DFT results

[GGA-PBE] AuCu3-type Sn3Y (Pm-3m): formation energy = -0.43 eV/atom; vs measured: formation enthalpy -209.2 kJ/mol (calorimetry)
[r2SCAN meta-GGA] ZrHfNaTe3 (R3m): formation energy = -0.99 eV/atom
[r2SCAN meta-GGA] CdK2I4 (P2_1): formation energy = -1.29 eV/atom
[GGA-PBEsol] Al2Pt2Sr (I4/mmm): formation energy = -0.96 eV/atom
[r2SCAN+rVV10] NaBBr4 (P2_1/m): formation energy = -0.95 eV/atom
[r2SCAN meta-GGA] Heusler InAu2Sc: formation energy = -0.69 eV/atom
[r2SCAN meta-GGA] SnInHg2Ba2 (P-6m2): formation energy = -0.62 eV/atom
[r2SCAN meta-GGA] gamma-titanium monohydride (P4_2/mmc): formation energy = -0.42 eV/atom
[r2SCAN meta-GGA] Ti2Sc3N5 (R-3m): formation energy = -2.09 eV/atom
[r2SCAN meta-GGA] Sc2Ag2C (P-3m1): formation energy = -0.36 eV/atom
[r2SCAN meta-GGA] NbLiK2O4 (C2/m): formation energy = -2.46 eV/atom
[r2SCAN meta-GGA] tetragonal Mo2B (I4/mcm): formation energy = -0.32 eV/atom; vs measured: formation enthalpy -25.5 kcal/mol (298 K)
[optB86b-vdW] TaTiSe4 (P2/m): formation energy = -0.98 eV/atom
[HSE06 hybrid DFT] Ta3Sr2KO10 (Amm2): formation energy = -3.01 eV/atom
[r2SCAN+rVV10] AuNa2SbTe4 (I-42m): formation energy = -0.36 eV/atom
[vdW-DF-cx] HgZnI4 (C2/c): formation energy = -0.39 eV/atom
[r2SCAN meta-GGA] SnLi2As2 (Cmc2_1): formation energy = -0.47 eV/atom
[HSE06 hybrid DFT] Ca3WO6 (P21/c): formation energy = -2.85 eV/atom; vs measured: formation enthalpy -2933 kJ/mol, or -3.0399 eV/atom (298 K)
[r2SCAN+rVV10] AuTe2Cl (Cmcm): formation energy = -0.30 eV/atom
[r2SCAN meta-GGA] RuSb3 (Im-3): formation energy = -0.15 eV/atom
[r2SCAN+rVV10] Cr2S2ICl (Pmm2): formation energy = -1.07 eV/atom
[r2SCAN+rVV10] AlSnO4B (Pnma): formation energy = -2.56 eV/atom
[r2SCAN meta-GGA] Ba2Au2Tl (P4/mbm): formation energy = -0.70 eV/atom
[r2SCAN+rVV10] CsSb2ClF6 (Cm): formation energy = -2.50 eV/atom